Simulation summary

Q: What does HSE06+D3 give for delta-TaN (Fm-3m)?
A: The enthalpy of formation is -1.03 eV per atom.
Measurements on TaN (hexagonal) find a formation enthalpy of -251 kJ/mol (298 K).

Q: What does HSE06, corrected for spin-orbit coupling give for eta′-Cu6Sn5?
A: The enthalpy of formation is -0.02 eV per atom.
Experimentally, it has a formation enthalpy of -77.4 kJ/mol (η', 298 K).

Q: What does PBEsol give for BaIrO3 (Pm-3m, #221)?
A: The enthalpy of formation is -1.59 eV per atom.

Task: estimate the PBE0 result for YRh2 (Fd-3m).
Answer: enthalpy of formation -0.87 eV per atom
As measured, it has a formation enthalpy of -196 kJ/mol, or -0.678 eV per atom (by direct-synthesis calorimetry).